DFT results

[HSE06@PBE] ordered ZnS0.5Se0.5 (space group R3m), at 1 GPa: calculated smallest direct gap = 2.658 eV
[TPSS] NaBiHf2O6 (space group P4/mmm), at 5 GPa: calculated smallest direct gap = 2.818 eV
[HSE] LiCuS (space group F-43m), at 8 GPa: calculated smallest direct gap = 2.723 eV
[GGA-PBEsol] orthorhombic perovskite lanthanum scandate, +4.5% uniaxial strain along [100], other dimensions held: calculated smallest direct gap = 3.753 eV [experimental value: unstrained LaScO3 (Pnma): band gap 6.0 eV (onset of optical conductivity)]
[WC] Ga2AsCl (space group Pmn2_1), -2% biaxial strain in the (001) plane: calculated smallest direct gap = 1.246 eV
[PBE0] MgVAsO6 (space group Cm), +1.5% uniaxial strain along [001]: calculated smallest direct gap = 4.636 eV
[GW (G0W0@PBE)] anatase titanium dioxide (space group I4_1/amd): calculated smallest direct gap = 3.843 eV [experimental value: smallest direct gap 3.5 eV (anatase)]
[PW91] ordered Mg0.2Zn0.8S0.8Se0.2 (space group R3m): calculated smallest direct gap = 1.654 eV
[GGA-PBE] cubic strontium titanate: calculated smallest direct gap = 2.202 eV [experimental value: smallest direct gap 3.77 eV (cubic perovskite, single crystal, 300 K, spectroscopic ellipsometry)]
[BLYP] NaLaSn2O6 (space group I-42m): calculated smallest direct gap = 0.965 eV
[GGA-PBEsol] ZrTiO4 (space group P21/m), at 6 GPa (remark: doubtful: the cell's symmetry or starting geometry may have kept it from a lower structure): calculated smallest direct gap = 2.959 eV [experimental value: ZrTiO4 (alloy, Pbcn) at ambient pressure: band gap 3.65 eV (diffuse reflectance at room temperature)]
[GGA-PBE] NbVO5 (space group Cm), -3.6% biaxial strain in the (001) plane: calculated smallest direct gap = 2.018 eV
[DFT-LDA] cesium hexabromoselenate (space group Fm-3m): calculated smallest direct gap = 1.956 eV
[PBE+D3(BJ)] ordered In0.75Ga0.25Se0.75S0.25 (space group P3m1), -0.5% biaxial strain in the (0001) plane: calculated smallest direct gap = 0.530 eV
[HSEsol] ScPb2BiO6 (space group Amm2), on the lattice of ScPb2TaO6: calculated smallest direct gap = 0.721 eV
[GGA-PBEsol] Ga5AlP6 (space group Cm), +0.75% shear strain between [001] and [010]: calculated smallest direct gap = 1.618 eV
[GW (G0W0@PBE)] ordered Ga0.75Al0.25P0.75As0.25 (space group Cm): calculated smallest direct gap = 2.294 eV
[GW (G0W0@PBE)] hexagonal zinc sulfide: calculated smallest direct gap = 3.461 eV [experimental value: band gap 3.91 eV (2H, 2 K, gap at Gamma)]
[GGA-PBE] ordered W0.75Mo0.25Te2 (space group Pmm2): calculated smallest direct gap = 0.726 eV
[HSE06@PBE] bismuth selenobromide (space group Pnma), +1.6% uniaxial strain along [100], other dimensions held: calculated smallest direct gap = 2.330 eV [experimental value: BiSeBr (Pnma): smallest direct gap 1.54 eV (film, room-temperature photoluminescence peak)]
[RPBE] TiWO5 (space group Pm): calculated smallest direct gap = 1.656 eV
[HSE06@PBE] gallium phosphide: calculated smallest direct gap = 3.059 eV [experimental value: smallest direct gap 2.78 eV (298 K, at zone centre)]
[DFT-LDA] ordered WS1.75Te0.25 (space group Cm): calculated smallest direct gap = 1.439 eV
[HSE] ordered Cs0.5Rb0.5GeCl3 (space group Pm): calculated smallest direct gap = 4.673 eV